Crystal & Symmetry & Case & Method & Remark & Result & measured \\
\hline
MnPbSeTe & Pmn21 & - & r2SCAN+rVV10 & not the ground state & magnetic moment per atom 1.2 μB per atom & - \\
Nb4TeSe & Imma & - & optB88-vdW & - & average volume per atom 22 A^3/atom & - \\
BaLaIr & P3m1 & - & PET-MAD-S 1.6 (machine-learned potential) & without LO-TO splitting & top zone-centre optical mode 145 cm^-1 & - \\
Rh3P3I5Cl & P31m & - & vdW-DF2 & - & E_f -0.5 eV atom⁻¹ & - \\
VRhCoZn & I-4m2 & at 20 gigapascals & DFT-r2SCAN & - & average volume per atom 11 A^3/atom & - \\
BiVO4 & C2/m & - & r2SCAN0 & - & calculated minimum direct band gap 4.852 eV & - \\
TiAgAl & P63/mmc & - & r2SCAN+rVV10 & - & density of states N(E) averaged over approximately E_F ± 0.2 eV 0.893 states/eV per atom & - \\
NbMoRhAl & P4mm & - & DFT-PBEsol & without LO-TO splitting & top zone-centre optical mode 332 cm^-1 & - \\
GaAl2N3 & Immm & biaxially strained by +0.75% in the (010) plane & GW (G0W0 from r2SCAN) & - & calculated bandgap energy 4.3 eV & GaAl2N3 (alloy, P63mc): band gap 4.87 eV (film, optical transmittance and reflectance) \\
cristobalite-type PNO & I212121 & biaxially strained by -2% in the (010) plane & DFT-r2SCAN & - & average volume per atom 12 A^3/atom & - \\
SrCuZn & P4/nmm & - & DFT-PBEsol & - & average volume per atom 23 A^3/atom & - \\
Na2AcYS4 & P2/m & - & DFT-HSE06 & - & E_f -2.0 eV atom⁻¹ & - \\